Task: estimate the r2SCAN+rVV10 result for the (321) surface of bcc Fe (Im-3m).
Answer: surface energy per unit area 2.93 J m-2
In experiments on Fe (Im-3m), the mean surface energy is 2 J/m² (rounded value).

Task: estimate the Boltzmann equation in r2SCAN result for CaB2C6 (Fmm2).
Answer: relative coherence contribution to the lattice thermal conductivity at room temperature (BTE, r2SCAN) 1.00 %, r2SCAN Boltzmann-transport lattice thermal conductivity anisotropy (highest/lowest direction) at room temperature 8.22, r2SCAN BTE phonon thermal conductivity κ_ph in the direction of poorest heat conduction at room temperature 10.15 W m⁻¹ K⁻¹, mean fractional phonon linewidth ⟨Γ/ω⟩ at room temperature from r²SCAN 0.9 % and lattice thermal conductivity (κ_xx + κ_yy + κ_zz)/3 at room temperature in r2SCAN 55.45 W m⁻¹ K⁻¹

Q: What does r2SCAN+rVV10 give for GdK3I6 (C2)?
A: The volume per atom is 46.4 Å^3/atom.

Q: What does r2SCANh, of the electrons alone, at long wavelengths give for Zn3TeSe2 (Cc)?
A: The optical birefringence is 0.004 and the refractive index is 2.561.

Q: What does r2SCAN+U give for CeCdV2O8 (I-4m2)?
A: The theoretical density is 4.94 g/cm^3 and the E_compound − E_competing phases is -9 meV per atom.

Task: estimate the hybrid DFT (HSE06) result for AgS2 (Pa-3).
Answer: computed bandgap 0.00 eV

Q: What does hybrid DFT (HSE06) give for monoclinic Nb2SrO6?
A: The magnetic moment per atom is 0.00 μB/atom.

Q: What does DFT (r2SCAN) give for Mg3Pd4Au (Pmmm)?
A: The volume per atom is 15.8 Å^3/atom.

Task: estimate the TASK result for Ta2Te4O13 (Pc).
Answer: computed difference between the minimum direct gap and the fundamental gap with the TASK functional 0.04 eV

Task: estimate the r2SCANh result for BeSiP2 (I-42d).
Answer: volume per atom 16.6 Å^3/atom

Task: estimate the DFT (r2SCAN) result for VPaO5(110) surface (Pbcm).
Answer: surface energy per unit area 0.97 J m-2

Q: What does r2SCAN's bands fitted to HSE06's (with spin-orbit coupling) give for AlCdCuS3 (Cm)?
A: The input bandgap (HSE06+SOC) is 1.93 eV.

Q: What does DFT (r2SCAN) give for GaTlCl4 (Pnma)?
A: The volume per atom is 30.0 Å^3/atom.

Task: estimate the DFT (r2SCAN) result for Sr8Sb10O27 (R-3).
Answer: theoretical density 5.94 g/cm^3, E_compound − E_competing phases 268 meV per atom and crystal binding energy relative to isolated atoms 4.55 eV atom⁻¹

Task: estimate the r2SCAN+rVV10 result for the (100) surface of SrBi2O4 (C2/m).
Answer: ionization energy 4.81 eV

Task: estimate the DFT (r2SCAN) result for ZnNi2Mg3 (Fd-3m).
Answer: magnetic moment per atom 0.00 μB/atom

Task: estimate the DFT (r2SCAN) result for the (001) surface of ScHf2Sn (P4/mmm).
Answer: surface energy per unit area 1.44 J m-2

Q: What does r2SCAN+rVV10 give for CsYZnTe3 (Cmcm)?
A: The lowest optical phonon frequency at Γ is 30 cm⁻¹, the highest Γ-point phonon frequency including LO–TO splitting is 203 cm⁻¹ and the Pekar factor 1/ε_∞ − 1/ε_0 is 0.0755.

Q: What does Meep, on r2SCAN+U give for CrCuTeO6 (P42nm)?
A: The wire grid polarizer contrast ratio at 365 nm is 6.5 dB and the wire-grid transmission for the passed polarisation at 365 nm is 80 %.

Task: estimate the DFT (r2SCAN) result for Ruddlesden–Popper Nb2SrLi2O7 (Cmcm).
Answer: theoretical density 4.71 g/cm^3, E_compound − E_competing phases 6 meV per atom and crystal binding energy relative to isolated atoms 6.06 eV atom⁻¹

Q: What does DFT (r2SCAN) give for V4Si2C (Pbam)?
A: The computed bandgap is 0.00 eV.

Q: What does DFT (r2SCAN) give for Fe4BaNaAs4 (Cmmm)?
A: The bulk modulus K is 51 GPa.

Q: What does r2SCAN+U give for Ba2CuF6 (Cmce)?
A: The G is 24 GPa and the elastic modulus is 63 GPa.

Task: estimate the hybrid DFT (HSE06) result for Ga4Sr3O9 (P-1).
Answer: formation enthalpy -2.41 eV atom⁻¹

Task: estimate the DFT (r2SCAN) result for Heusler GaMnCo2.
Answer: imaginary part of the interband dielectric function averaged over 800–2500 nm 26.6, mean absorption cross section per unit volume of a small sphere in water at wavelengths from 700 to 1350 nm 5.857 μm² per μm³ and mean absorption cross section per unit volume of a small sphere in water at wavelengths from 400 to 700 nm 8.1 μm² per μm³

Task: estimate the r2SCAN+rVV10 result for Cd2TeS (P3m1).
Answer: formation enthalpy -0.60 eV atom⁻¹

Q: What does Boltzmann equation in r2SCAN give for Sn2La2O7 (Fd-3m)?
A: The relative coherence contribution to the lattice thermal conductivity at room temperature (BTE, r2SCAN) is 6.00 %, the r2SCAN Boltzmann-transport lattice thermal conductivity anisotropy (highest/lowest direction) at room temperature is 1.00, the r2SCAN BTE phonon thermal conductivity κ_ph in the direction of poorest heat conduction at room temperature is 7.32 W m⁻¹ K⁻¹, the average phonon broadening relative to mode frequency at room temperature from the BTE with the r2SCAN functional is 2.10 %, the average lattice thermal conductivity at room temperature from the Boltzmann transport equation with r2SCAN is 7.32 W m⁻¹ K⁻¹ and the mean phonon thermal conductivity κ_ph at room temperature and 20 nm grain size calculated with the r2SCAN functional is 2.36 W m⁻¹ K⁻¹.

Q: What does r2SCANh give for weberite-type Na2Te2O7?
A: The static dielectric constant ε_0 is 11.3.

Q: What does DFT (r2SCAN) give for GaFe3Si2 (P6/mmm)?
A: The maximum magnetic moment on an individual atom is 2.02 μB, the μ_0M is 0.00 T, the Fermi-level spin polarization magnitude is 0.00 % and the energy by which FM order is favored over the best competing order is -44 meV per magnetic atom.

Task: estimate the DFT (r2SCAN) result for chalcopyrite GaCuS2 (I-42d).
Answer: volume per atom 18.6 Å^3/atom
Measurements on GaCuS2 (I-42d) find a volume of 18.75 Å³/atom (diffraction).

Q: What does DFT (r2SCAN) give for CuZnW2O8 (P1)?
A: The formation enthalpy is -1.96 eV atom⁻¹.

Q: What does DFT (r2SCAN) give for YAlS3 (Ama2)?
A: The static dielectric constant ε_0 is 8.0.